DFT results

| crystal | symmetry | system | theory | remark | result | experiment |
|---|---|---|---|---|---|---|
| UNI | P4/nmm | - | vdW-DF2 | - | lowest optical phonon at the zone centre (negative if imaginary) 49.47 cm⁻¹ | - |
| HfZrCS | P6_3mc, hexagonal | - | r²SCAN | - | lattice constant a 3.402 Å; lattice constant c 12.12 Å; density 8.580 g/cm³; mean distance to the nearest neighbour 2.389 Å | - |
| Au3NbSe2Te2 | Cmm2, orthorhombic | - | PBEsol | - | hole mass (harmonic mean over directions) 0.292 m_e; shear modulus (Hill average) 18.64 GPa; Young's modulus (Hill average) 47.40 GPa; Poisson's ratio (Hill average) 0.272; longitudinal speed of sound in a polycrystal 2.712 km/s | - |
| Pb7Se6Te | R3m, rhombohedral | - | rev-vdW-DF2 | doubtful: it includes the strain energy of another functional's geometry | formation energy -0.31 eV per atom | - |
| InGa3Sb2As2 | R3m, rhombohedral | - | r²SCAN+SOC | - | density of states within about 0.2 eV of the Fermi level 0.016 states/eV per atom | - |
| RbO2Cl | Cmcm, orthorhombic | under biaxial strain of -0.5% in the (001) plane | r²SCAN | - | longest distance from O to its first shell of neighbours 1.573 Å; strain normal to the (001) plane 0.371 % | - |
| Ta2Pb intermetallic | I4/mmm, tetragonal | -3.6% biaxial strain in (110), no Poisson relaxation | LDA | without LO-TO splitting | highest zone-center phonon 192 cm⁻¹ | - |
| ZrTiNi4Si4 (zirconium titanium nickel silicide) | Cmmm, orthorhombic | - | r²SCAN | - | mean distance from Ti to its 16 nearest neighbours 2.946 Å | - |
| PtCuAl6 intermetallic | P4/mmm, tetragonal | - | EAM (force field) | - | volume 15.2 Å³ per atom | - |
| In3GaSe3S | Cm, monoclinic | uniaxial strain ∥ [001]: +1.5%, transverse dimensions constant | r²SCAN+D3(BJ) | - | mean distance to the nearest neighbour 2.537 Å; shortest distance from Se to its first shell of neighbours 2.467 Å; longest distance from Se to its first shell of neighbours 2.669 Å | - |
| HfTi2N2 (hafnium titanium nitride) | Immm, orthorhombic | under 10 GPa | HISS | without LO-TO splitting | highest zone-center phonon 684 cm⁻¹ | - |
| TiIr7 intermetallic | Fm-3m, cubic | under biaxial strain of -2% in the (001) plane | r²SCAN | - | lowest optical phonon at the zone centre (negative if imaginary) 101.1 cm⁻¹ | - |
| TiP-type MoC | - | under 4 GPa | PET-OMat-S (machine-learned potential) | - | lowest optical phonon at the zone centre (negative if imaginary) 123.9 cm⁻¹ | - |
| LaTa2Ge2 (lanthanum tantalum germanide) | I4/mmm, tetragonal | - | LDA | - | volume 19.8 Å³ per atom | - |
| ScAlN2 (scandium aluminum nitride) | P-4m2, tetragonal | +2% biaxial strain in (001), no Poisson relaxation | r²SCAN | - | energy relative to the unstrained cell 10.73 meV/atom; mean in-plane stress, positive in tension 6.914 GPa | - |
| TiNb2RuN4 | P-3m1 | - | HSE06 | - | density of states within about 0.2 eV of the Fermi level 0.585 states/eV per atom | - |
| Ta2Co intermetallic | I4/mcm, tetragonal | +2% biaxial strain in (110), no Poisson relaxation | optB88-vdW | doubtful: the average over energy may be far from the value at the Fermi level itself, and can even change the other way | density of states within about 0.2 eV of the Fermi level 0.911 states/eV per atom | - |
| stannite Cu2CdGeSe4 | I-42m, tetragonal | - | PBE0+SOC | - | volume 23.3 Å³ per atom | - |
| BiTeCl | P63mc | - | LDA (VWN) | - | computed smallest direct gap 1.097 eV | band gap 0.77 eV (an absorption edge that doping may raise slightly, at 5 K, by infrared transmission, on thin flakes) |
| MgC2 (magnesium carbide) | C2/m, monoclinic | - | PBEsol on HSE06 bands+SOC | - | electron mobility at 300 K (mean over directions) 78.70 cm²/(V s) | - |
| Li2CdI4 (lithium cadmium iodide) | P-42m, tetragonal | under biaxial strain of -1.2% in the (001) plane | PBEsol | - | energy relative to the unstrained cell 0.393 meV/atom; mean in-plane stress, positive in tension -0.136 GPa | - |
| Y2Al2Se (yttrium aluminum selenide) | R-3m, rhombohedral | - | PBEsol | - | phonon-limited resistivity at 300 K 30.7 μΩ cm | - |
| BaPbWO6 (barium lead tungsten oxide) | P312, trigonal | - | r²SCAN | - | volume 16.5 Å³ per atom | - |
| LaTiO (lanthanum titanium oxide) | P4/nmm, tetragonal | - | HSE06 | - | transverse speed of sound in a polycrystal 3.146 km/s; elastic Debye temperature 398.0 K | - |